Calculated properties

We ran MACE-MPA-0 (machine-learned potential) on tetragonal IrCoAl2 [P4/mmm] (+2% uniaxial strain along [110], other dimensions held) and found that its elastic strain energy is 5.737 meV/atom and its axial stress under uniaxial loading (tensile positive) is 7.020 GPa.
When trigonal ordered Ga0.5Al0.5P [P3m1] (+2.4% biaxial strain in the (11-20) plane, other dimensions held) is calculated with DFT-PBE, the average nearest-neighbor distance is 2.410 Å, the min. Al–1NN distance is 2.407 Å and the longest Al bond length in the first coordination shell is 2.441 Å.
When cotunnite-type barium dihydride (-1.2% uniaxial strain along [100]) is calculated with optB88-vdW, the calculated band-gap energy is 2.92 eV.
We ran PET-OMAD-S (machine-learned potential) on PbZrS3 [Pnma] (-3.6% biaxial strain in the (010) plane, other dimensions held) and found that its elastic strain energy is 15.77 meV/atom and its mean biaxial stress (tension positive) is -3.464 GPa.
When a 2D slab of SnBiSbTe4 is calculated with PET-OMAD-S (machine-learned potential), the lowest optical-branch frequency at the BZ center (negative for an imaginary mode) is 28.48 1/cm.
When rhombohedral Sc6InN7 [R-3m] (+2% biaxial strain in the (0001) plane, other dimensions held) is calculated with DFT-PBEsol, the average nearest-neighbor distance is 2.272 Å, the min. In–1NN distance is 2.328 Å and the longest In bond length in the first coordination shell is 2.328 Å.
We ran TPSS on hexagonal Ba3AlPO7 [P63mc] and found that its calculated smallest valence-to-conduction band gap at the same k-point is 3.835 eV.
When hexagonal AlVS4 [P-6m2] (on the lattice of CrVS4) is calculated with PBE+D3(BJ), the calculated band-gap energy is 0.00 eV.
When trigonal ordered Mg0.5Zn0.5S0.5Se0.5 [P3m1] is calculated with DFT-PBEsol, the harmonic average of the effective mass of holes over crystal directions is 0.345 m0.
We ran DFT-PBE on 4H-carborundum (-1% biaxial strain in the (0001) plane) and found that its total (electronic + ionic) dielectric constant is 10.4. Measurements on unstrained SiC (4H, P63mc) find a static permittivity of 9.7 (300 K).
We ran PET-OMat-S (machine-learned potential) on rhombohedral AgInPI [R3m] (remark: without LO-TO splitting) and found that its maximum zone-center phonon frequency (no LO-TO splitting) is 202 1/cm.
We ran DFT-r2SCAN on monoclinic Zr4AgCu [C2/m] and found that its a-axis lattice constant is 11.96 Å, its b is 3.249 Å, its length of lattice vector c is 6.527 Å, its density ρ is 7.297 g cm⁻³, its average nearest-neighbor distance is 2.911 Å and its ∠(a, c) of the conventional cell is 105.7 degrees.
We ran RPBE on trigonal CoRhAl [P3m1] and found that its calculated band-gap energy is 0.00 eV.
We ran PBE+D3(BJ) on monoclinic ordered HfSSe0.5Te0.5 [Pm] and found that its mean atomic volume is 24.1 Å³ per atom.
We ran SevenNet-0 (machine-learned potential) on rhombohedral zinc metasilicate [R32] (+3.6% uniaxial strain along [0001]) and found that its mean atomic volume is 9.4 Å³ per atom. When unstrained ZnSiO3 (C2/c) is measured, the volume is 11.05 Å³/atom (diffraction).
When MgZn3O4 [P3m1] is calculated with SevenNet-0 (machine-learned potential), the mean atomic volume is 12.4 Å³ per atom.
We ran DFT-PBE on Pb4MoWCr2O12 [I4/mmm] (remark: not the ground state; doubtful) and found that its E_f is -1.69 eV/atom.
When cubic barium boride [Pm-3m] (+3% biaxial strain in the (111) plane, other dimensions held) is calculated with DFT-PBEsol, the lowest optical-branch frequency at the BZ center (negative for an imaginary mode) is 155.2 1/cm.
When a sheet of WTiMoS6 (-0.5% uniaxial strain in its plane, at right angles to a shortest lattice vector) is calculated with CHGNet 0.3.0 (machine-learned potential), the elastic strain energy is 0.142 meV/atom and the uniaxial stress (tension positive) is -0.316 N/m.
When CsKV2F8 [P4/nmm] is calculated with DFT-r2SCAN, the largest on-site spin moment is 1.850 Bohr magnetons.
We ran DFT (LDA) on orthorhombic W2MoVS8 [Pmm2] and found that its density of states within about 0.4 eV of the Fermi energy is 0.244 states/eV per atom.
When altaite (lead monotelluride) is calculated with GW (G0W0@PBE), the calculated smallest valence-to-conduction band gap at the same k-point is 0.958 eV. Measurements on it find a smallest direct gap of 0.32 eV (rocksalt, 300 K, direct).
When monoclinic PbSi3C4 [Cm] is calculated with GFN1-xTB (tight binding), the calculated smallest valence-to-conduction band gap at the same k-point is 2.791 eV.
We ran PBE+D3(BJ) on orthorhombic ordered W0.75Mo0.25Se2 [Pmm2] (+3.6% uniaxial strain along [010]) and found that its mean atomic volume is 20.5 Å³ per atom.
We ran DFT-r2SCAN on orthorhombic ordered WGe0.5Si1.5 [Amm2] (+1.6% biaxial strain in the (001) plane) (remark: doubtful) and found that its density of states within about 0.2 eV of the Fermi energy is 0.080 states/eV per atom.
When trigonal ordered In0.125Ga0.875P [P3m1] (+3% biaxial strain in the (0001) plane, other dimensions held) is calculated with DFT-r2SCAN, the calculated band-gap energy is 1.02 eV.
When cubic LiAg2Cd [Fm-3m] is calculated with DFT-r2SCAN, the mean atomic volume is 17.4 Å³ per atom.
When TiHfCO [R3m] (on the lattice of TiHfCN) is calculated with TPSS, the density of states within about 0.2 eV of the Fermi energy is 0.337 states/eV per atom and the average Fermi velocity is 5.676 10⁵ m/s.
We ran DFT-PBEsol on trigonal In3GaAl2N6 [P3m1] (+2.4% biaxial strain in the (11-20) plane, other dimensions held) and found that its average electron effective mass is 0.08 m0.
When CuCdSe2 [R3m] is calculated with DFT-PBEsol, the density of states within about 0.2 eV of the Fermi energy is 0.559 states/eV per atom and the average Fermi velocity is 4.161 10⁵ m/s.
We ran DFT (LDA) on orthorhombic SiMoN2Cl4 [Amm2] and found that its average electron effective mass is 1.22 m0.
We ran revPBE on a 2D slab of Zr2SnPtSe8 and found that its ionization potential (IP) is 5.52 eV.